{"formula": "intermetallic Mg6ZrSn", "sg": "#38", "xc": "PET-OMat-S (machine-learned potential)", "V/N [Å3/atom]": 22.4}
{"formula": "TaNbV2C2 (tantalum niobium vanadium carbide)", "sg": "#156", "xc": "MACE-MPA-0 (machine-learned potential)", "V/N [Å3/atom]": 12.6}
{"formula": "intermetallic AuCu", "sg": "#12", "experimental value": "AuCu (P4/mmm): volume = 14.39 Å³/atom (diffraction)", "xc": "EAM (force field)", "V/N [Å3/atom]": 14.4}
{"formula": "Li4K4Se3S", "sg": "#107", "xc": "PET-OMAD-S (machine-learned potential)", "V/N [Å3/atom]": 23.1}
{"formula": "Zn3PbSSe3", "sg": "#8", "xc": "HSE06 hybrid DFT", "V/N [Å3/atom]": 25.1}
{"formula": "MgCaTe2 (magnesium calcium telluride)", "sg": "#123", "xc": "GGA-PBEsol", "V/N [Å3/atom]": 28.7}
{"formula": "CdZnSSe", "sg": "#8", "xc": "PET-OMat-S+D3(BJ) (machine-learned potential)", "V/N [Å3/atom]": 23.9}
{"formula": "Cd3Hg2Zn3S8 (cadmium mercury zinc sulfide)", "sg": "#156", "case": "pressurized to 3 GPa", "xc": "HSE06 hybrid DFT", "V/N [Å3/atom]": 22.5}
{"formula": "LaYTl2TeS3", "sg": "Pm", "xc": "r2SCAN meta-GGA", "V/N [Å3/atom]": 30.5}
{"formula": "TaCs3Te2Po2", "sg": "#42", "xc": "optB88-vdW", "V/N [Å3/atom]": 49.7}
{"formula": "alpha-GaAgO2", "case": "(0001) plane strained biaxially by -3%", "experimental value": "unstrained GaAgO2 (Pna21): volume = 13.59 Å³/atom (293 K, diffraction)", "xc": "PET-OMAD-S (machine-learned potential)", "V/N [Å3/atom]": 11.3}
{"formula": "CdAt2", "sg": "#137", "xc": "DFT-LDA", "V/N [Å3/atom]": 41.6}
{"formula": "TaNb5C6", "sg": "P-6", "xc": "GGA-PBEsol", "V/N [Å3/atom]": 11.9}
{"formula": "CaPd2P4 (calcium palladium phosphide)", "sg": "#139", "xc": "HISS", "V/N [Å3/atom]": 18.8}
{"formula": "LaH2Br", "sg": "#166", "xc": "DFT-LDA", "V/N [Å3/atom]": 17.5}
{"formula": "intermetallic MgZrRu4", "sg": "#216", "case": "(001) plane strained biaxially by +3%", "xc": "r2SCAN meta-GGA", "V/N [Å3/atom]": 16.2}
{"formula": "InGa3As2SbP", "sg": "Pm", "xc": "SG4", "V/N [Å3/atom]": 24.7}
{"formula": "In3Al2P2Sb3", "sg": "R3m", "xc": "r2SCAN meta-GGA", "V/N [Å3/atom]": 28.9}
{"formula": "SiO2", "sg": "#5", "case": "uniaxial strain ∥ [100]: -0.75%", "experimental value": "unstrained SiO2 (P3221): volume = 12.55 Å³/atom (diffraction)", "xc": "CHGNet 0.3.0 (machine-learned potential)", "V/N [Å3/atom]": 17.4}
{"formula": "ZnIn2SnP4 (zinc indium tin phosphide)", "sg": "#121", "xc": "GGA-PBEsol", "V/N [Å3/atom]": 23.8}
{"formula": "LuSrBaAsO6", "sg": "#216", "xc": "MS-B86bl", "V/N [Å3/atom]": 13.5}
{"formula": "intermetallic HfTaAl4", "sg": "#216", "xc": "DFT-LDA", "V/N [Å3/atom]": 15.7}
{"formula": "ScNi2Ge2 (scandium nickel germanide)", "sg": "#139", "xc": "SevenNet-0 (machine-learned potential)", "V/N [Å3/atom]": 15.1}
{"formula": "Y2H2Te3Se", "sg": "#6", "xc": "r2SCAN+D3(BJ)", "V/N [Å3/atom]": 28.2}